Simulation summary

Task: estimate the HSE06 result for a neutral S vacancy in PdSeS (Pca21) (24-atom cell).
Answer: calculated widest gap in the density of states around E$_F$ 0.441 eV and calculated electronic gap between occupied and empty levels 0.441 eV
Experiment gives undoped PdSeS (alloy, Pbca) a band gap of 0.65 eV.

Q: What does r2SCAN0 give for a mercury substitutional on aluminum in Al1 Ga1 In2 O6 (No. 146) (1 in every 4 substituted)?
A: The calculated widest gap in the density of states around E$_F$ is 2.176 eV, the calculated electronic gap between occupied and empty levels is 0.000 eV, the total spin moment per cell is 1 μB and the maximum local spin moment is 0.181 μB.